DFT results

| Compound | Space group | Case | Functional | Remark | Work function [eV] | experiment |
|---|---|---|---|---|---|---|
| tantalum carbide | - | film with its surfaces parallel to the (110) planes, t ≈ 9 Å, outermost Ta atoms replaced with Nb | GGA-PBE | - | 3.79 | - |
| iron | Fm-3m, no. 225 | (001) surface plane, 6.8 Å thick film | GGA-PBEsol | doubtful | 5.04 | Fe (Im-3m): work function 4.67 eV ((001) face) |
| Al5Cu | P2/m, no. 10 | (001) surface plane, 20.0 Å thick film | PW91 | - | 3.86 | - |
| 3R-calcium disilicide | R-3m, no. 166 | (10-11) surface plane, 12.9 Å thick film | r²SCAN | - | 4.00 | - |
| ordered TiNiGe0.5Si0.5 | Pmn21, no. 31 | (100) surface plane, 7.3 Å thick film | LDA | - | 4.69 | - |
| SnHfS2Se2 | Pm, no. 6 | two-dimensional crystal, 1-layer slab | HSEsol | doubtful: the run may have ended in a false, metastable or unconverged electronic or spin state | 6.25 | - |
| face-centered cubic palladium | - | (111) surface plane, 6.7 Å thick film | GGA-PBEsol | - | 5.40 | work function 5.55 eV ((111) face) |
| GaAg2Li | Fm-3m, no. 225 | (110) surface plane, 9.0 Å thick film | revPBE | - | 3.97 | - |
| 2H-tantalum disulfide | - | two-dimensional crystal, 5 ML | GGA-PBE | - | 5.97 | TaS2 (P63/mmc): work function 5.6 eV |
| Zn2NiPd | Pmmm, no. 47 | (110) surface plane, 6.5 Å thick film | GGA-PBE | - | 4.69 | - |
| SnIn5 | C2/m, no. 12 | (010) surface plane, 3.4 Å thick film | GGA-PBEsol | - | 4.08 | - |
| cobalt disilicide | - | film with its surfaces parallel to the (110) planes, t ≈ 11 Å, outermost Si atoms replaced with Cu | WC | - | 4.42 | - |